Computed values

SiP (Pnnm), at 8 GPa by HSE06 hybrid DFT → volume 16.1 Å³ per atom [observed: SiP (Cmc21) at ambient pressure: volume = 20.64 Å³/atom (293 K, diffraction)]
CsKCa2As2 (P4mm) by MVS → mean electron effective mass 0.31 electron masses
chrysene (C18H12), at 1 GPa by DFT-LDA → hole mass (harmonic mean over directions) 1.786 m_e
CaFeIrGe2 (F222), F222 order by r2SCAN meta-GGA → density 8.174 g/cm³, mean distance to the nearest neighbour 2.573 Å, lattice constant a 5.667 Å, lattice constant b 10.62 Å, lattice constant c 17.56 Å